Computed values

rhombohedral PaOI$_{2}$ in R3m, rhombohedral | r2SCAN+rVV10 | volume: 27.1 Å³/atom
cubic Zn$_{3}$MgO$_{4}$ in Pm$\bar{3}$m, cubic | r2SCAN+rVV10 | volume: 9.6 Å³/atom
orthorhombic Ta$_{2}$CaB$_{6}$ in Immm, orthorhombic | r2SCAN | volume: 11.1 Å³/atom
monoclinic AsTeSe$_{3}$ in P2$_{1}$/m, monoclinic | r2SCAN+rVV10 | volume: 26.3 Å³/atom
CaHf4N5 in I4/m | r2SCAN | volume: 11.9 Å³/atom
Ag3Au2Sn in Fddd | PBEsol | volume: 17.7 Å³/atom
triclinic InNa$_{3}$O$_{3}$ in P$\bar{1}$, triclinic | r2SCAN | volume: 15.1 Å³/atom
KGaTe2 in I4/mcm | r2SCAN | volume: 32.6 Å³/atom
rhombohedral GeSbTe$_{3}$ in R$\bar{3}$, rhombohedral | vdW-DF-cx | volume: 31.5 Å³/atom
triclinic V$_{2}$AgO$_{6}$ in P$\bar{1}$, triclinic | r2SCAN | volume: 11.6 Å³/atom
monoclinic GaGe$_{3}$C$_{3}$N in Pm, monoclinic | r2SCAN | volume: 11.8 Å³/atom
pyrochlore yttrium iridate | r2SCAN | volume: 11.9 Å³/atom
CaAg2GeS4 in P-42m | r2SCAN | volume: 24.2 Å³/atom
BaZnPb in P63/mmc | vdW-DF3-opt2 | volume: 32.5 Å³/atom; vs experiment: volume = 32.34 Å³/atom (diffraction)
cubic BiPd$_{4}$Mg$_{3}$ in Im$\bar{3}$m, cubic | r2SCAN+rVV10 | volume: 16.8 Å³/atom
Y2Ni4AlSi3 in P-4m2 | r2SCAN | volume: 15.0 Å³/atom
Sr2CoWO6 in C2/m | r2SCAN+U | volume: 12.5 Å³/atom; vs experiment: Sr2CoWO6 (P21/c): volume = 12.39 Å³/atom (diffraction)
monoclinic In$_{3}$Te$_{2}$S$_{2}$ in C2/m, monoclinic | r2SCAN | volume: 26.8 Å³/atom
Lu4Ni2C5 in Pmm2 | r2SCAN | volume: 13.2 Å³/atom
tetragonal MnMg$_{3}$Te$_{4}$ in I$\bar{4}$2m, tetragonal | r2SCAN | volume: 33.3 Å³/atom
rhombohedral IrKSe$_{2}$ in R$\bar{3}$m, rhombohedral | r2SCAN | volume: 22.9 Å³/atom
monoclinic Ni$_{4}$SrO$_{8}$ in C2/m, monoclinic | r2SCAN+U | volume: 12.4 Å³/atom
orthorhombic Mo$_{7}$Ta in Immm, orthorhombic | r2SCAN | volume: 15.9 Å³/atom
L12 MnZn3 in Pm-3m | r2SCAN | volume: 13.8 Å³/atom; vs experiment: volume = 14.38 Å³/atom (diffraction)